Calculated properties

| Formula | Symmetry | Case | experimental value | Theory | Remark | Result |
|---|---|---|---|---|---|---|
| tetragonal ScNbPd14 | P4/mmm, no. 123 | - | - | DFT-PBEsol | - | density of states within about 0.4 eV of the Fermi level 1.012 states/eV per atom |
| NaAu3TiTe4 | P-43m | neutral Ti vacancy, 36-atom cell | - | TASK | doubtful: the moment doesn't fit the electron count, so bands are partly filled on this k-mesh | computed widest gap near the Fermi level 0.957 eV; computed gap between filled and empty levels 0.000 eV |
| CdZn7S5Se3 | P3m1 | Sb substituting for S (site 2 of 5), 1 in 15 | - | DFT-r2SCAN | doubtful: the moment doesn't fit the electron count, so bands are partly filled on this k-mesh | net spin moment of the cell 0.750 μB; largest spin moment on one atom 0.208 μB |
| Au5Ag2In3 | C2/c | (001) surface, 5.2 Å film | - | HISS | doubtful: it includes the strain energy of another functional's geometry | surface energy 0.71 J/m² |
| orthorhombic MgHg3Te4 | Pmn21, no. 31 | Vac_Te^× defect (site 2 of 3), 32-atom cell | - | evGW0@PBEsol | - | computed widest gap near the Fermi level 1.079 eV; computed gap between filled and empty levels 1.079 eV |
| Sb4S3Te3 | P2/m | sheet, 1 layer | - | rVV10 | - | formation energy -0.12 eV per atom |
| cubic CuGaGe | F-43m, no. 216 | (110) face, 10.2 Å film | - | PBEsol+D3 | doubtful: it includes the strain energy of another functional's geometry | surface energy 1.27 J/m² |
| orthorhombic AuCu4 | Immm, no. 71 | Au_Cu^× defect (next to 1 Au and 11 Cu), 35-atom cell | - | HISS | - | density of states within about 0.4 eV of the Fermi level 0.209 states/eV per atom |
| tetragonal Cs2MoCl4I2 | I4/mmm, no. 139 | Vac_Cl^× defect, 36-atom cell | - | LC-ωPBE | doubtful: the k-mesh, or the interpolation on it, may be too coarse | computed widest gap near the Fermi level 2.460 eV; computed gap between filled and empty levels 2.460 eV |
| rhombohedral Ta3W3Mo | R3m, no. 160 | - | - | MACE-MPA-0 (machine-learned potential) | - | bulk modulus 306 GPa |
| tetragonal CaPtGeSi2 | I4mm, no. 107 | Zn_Ge defect, 1 in 9 | - | HISS | - | density of states within about 0.4 eV of the Fermi level 0.227 states/eV per atom |
| rhombohedral ZrNb4VN6 | R3, no. 146 | Va_N^× defect (site 1 of 2), 48-atom cell, from the pure elements | - | DFT-r2SCAN | - | formation energy 3.08 eV |
| orthorhombic NaLiCuAs | Ama2, no. 40 | - | - | DFT-r2SCAN | - | volume 18.6 Å³ per atom |
| rock-salt UAs | - | - | ordered moment 1.93 μB (rock-salt, for U, neutron scattering) | HISS | - | density of states within about 0.2 eV of the Fermi level 0.430 states/eV per atom; spin polarisation near the Fermi level 64.28 %; largest spin moment on one atom 2.499 μB |
| KTaN2 | I-42d | (110) surface, 8.2 Å film | bulk KTaN2 (Pbca): band gap 2.5 eV (powder, diffuse reflectance) | sX-LDA | - | computed band gap 1.45 eV |
| trigonal GaAl4BN6 | P3, no. 143 | C_N defect (site 1 of 4), 1 in 18 | - | WC | doubtful: it includes the strain energy of another functional's geometry | substitution energy 4.83 eV |